Task: estimate the r2SCAN+D3(BJ) result for InSe (P63/mmc) (initial structure: wurtzite).
Answer: atomic volume 30.0 A^3/atom

Task: estimate the PBEsol result for Pt3Cr (I4/mmm) (+−+− spin arrangement).
Answer: mean distance to the closest neighbouring atom 2.717 Å

Q: What does LDA give for Ni5Ir (P-62m) ((0001) in-plane biaxial strain of -1.5%)?
A: The magnetization M is 0.51 μB/atom.

Q: What does r2SCAN+rVV10 give for hexagonal SrNiO3 (P63/mmc)?
A: The atomic volume is 11.7 A^3/atom.

Task: estimate the HSE06 result for CsPO2 (P3121).
Answer: calculated band-gap energy 4.34 eV

Q: What does r2SCAN give for Sc4As2PSe (P4/mmm)?
A: The incompressibility is 96 GPa.

Task: estimate the revTPSS result for Hf2LaMg3 (P4/mmm) (remark: doubtful: it includes the strain energy of another functional's geometry).
Answer: heat of formation 0.16 eV atom⁻¹

Q: What does HSE06 give for YInIr2O7 (Imma)?
A: The calculated band-gap energy is 0.00 eV.

Task: estimate the N12 result for Bi2Al2Ca (R-3m).
Answer: atomic volume 29.7 A^3/atom

Measurements on AlFe (Pm-3m) find an ordered moment of 0 μB (for Fe).
Task: estimate the PBEsol result for CsCl-type AlFe.
Answer: near-Fermi-level density of states (DOS, window half-width ≈ 0.2 eV) 1.105 states/eV per atom, Fermi velocity averaged over the Fermi surface 3.157 10⁵ m/s, electron spin polarization in an energy window around EF -72.44 % and maximum spin magnetic moment on a single atom 0.707 μ_B

Task: estimate the SG4 result for Li2BaSiS3Se (P1).
Answer: heat of formation -1.32 eV atom⁻¹

Task: estimate the EAM (force field) result for Ti4PdCu (P4/mmm) (remark: doubtful: it relaxed to a cell whose proportions differ from the given one's by over 8%; without LO-TO splitting).
Answer: ω_max(Γ) 265 cm⁻¹

Q: What does LDA give for NiCo2Cu (I-4m2)?
A: The near-Fermi-level density of states (DOS, window half-width ≈ 0.2 eV) is 1.127 states/eV per atom, the Fermi velocity averaged over the Fermi surface is 2.505 10⁵ m/s, the electron spin polarization in an energy window around EF is -68.78 %, the G_VRH is 101.8 GPa, the Young's modulus (Voigt–Reuss–Hill average) is 267.9 GPa and the c11 is 313.7 GPa.

Task: estimate the PBEsol result for In4Te3 (Pnnm) (-4.5% biaxial strain in the (100) plane).
Answer: total energy per atom referenced to zero strain 30.35 meV/atom and ⟨σ∥⟩ (tension positive) -3.481 GPa

Task: estimate the HSE06 result for Nb4Au3 (P6/mmm).
Answer: heat of formation 0.06 eV atom⁻¹

Measurements on Ca2FeO3Cl (P4/nmm) find a volume of 14.44 Å³/atom (diffraction).
Q: What does rev-vdW-DF2 give for Ca2FeO3Cl (P4/nmm)?
A: The atomic volume is 14.1 A^3/atom.

Experiment gives unstrained C10H7N3 (P-1) a volume of 10.56 Å³/atom (293 K, diffraction).
Q: What does rVV10 give for C10H7N3 (P-1) ((010) in-plane biaxial strain of -1.2%)?
A: The atomic volume is 9.9 A^3/atom.

Task: estimate the GLLB-SC result for PbMg2Cl6 (P-31m).
Answer: calculated direct gap Eg,dir 6.766 eV

Task: estimate the MACE-MPA-0 (machine-learned potential) result for Sc4O3 (I4/mmm).
Answer: c44 111.5 GPa, Poisson's ratio (Voigt–Reuss–Hill average) 0.263, polycrystalline longitudinal elastic wave velocity vl 8.314 km s⁻¹, polycrystalline transverse sound velocity 4.714 km s⁻¹ and elastic Debye temperature θD 660.6 K

Task: estimate the PBEsol result for Y2S2Te (Immm).
Answer: atomic volume 29.2 A^3/atom

Task: estimate the HSE06 result for LaIrZn (P-62m).
Answer: calculated band-gap energy 0.00 eV

Q: What does PBEsol give for V2MgO5 (Cmcm)?
A: The heat of formation is -2.54 eV atom⁻¹.

Task: estimate the PET-OMat-S+D3(BJ) (machine-learned potential) result for HfYNO2 (I212121).
Answer: atomic volume 13.0 A^3/atom

Q: What does r2SCAN give for WC-type ZrTe (+2.4% [11-20] uniaxial strain, lateral dimensions fixed)?
A: The near-Fermi-level density of states (DOS, window half-width ≈ 0.2 eV) is 0.147 states/eV per atom, the total energy per atom referenced to zero strain is 5.561 meV/atom and the tension-positive uniaxial stress is 3.075 GPa.

Task: estimate the MS-PBEl result for LiYCu4 (F-43m).
Answer: heat of formation -0.20 eV atom⁻¹

Q: What does SevenNet-l3i5 (machine-learned potential) give for Mn4S3Se (P3m1)?
A: The heat of formation is -0.49 eV atom⁻¹.

Q: What does PBEsol give for monoclinic Cu2GeS3 (sheared by +3.38% between the [001] and [010] axes)?
A: The total energy per atom referenced to zero strain is 2.414 meV/atom and the τ is 1.274 GPa.

Task: estimate the PBEsol result for Cd2Si2PAs3 (P1) (P1 order with 58% unlike pairs).
Answer: heat of formation -0.02 eV atom⁻¹

Q: What does rev-vdW-DF2 give for AuHfSi2 (P4/nmm)?
A: The near-Fermi-level density of states (DOS, window half-width ≈ 0.2 eV) is 0.403 states/eV per atom.

Task: estimate the r2SCAN result for CdAg2SiS4 (I-42m).
Answer: c13 55.08 GPa, c33 80.30 GPa, c44 19.41 GPa, Poisson's ratio (Voigt–Reuss–Hill average) 0.380, polycrystalline longitudinal elastic wave velocity vl 4.377 km s⁻¹ and polycrystalline transverse sound velocity 1.928 km s⁻¹

Task: estimate the MACE-MPA-0 (machine-learned potential) result for Al3BN3Sb (Amm2).
Answer: atomic volume 13.6 A^3/atom

Task: estimate the revTPSS result for W3ZrS7Te (P3m1) (at 4 GPa) (remark: doubtful: the average over energy may be far from the value at the Fermi level itself, and can even change the other way).
Answer: near-Fermi-level density of states (DOS, window half-width ≈ 0.4 eV) 0.156 states/eV per atom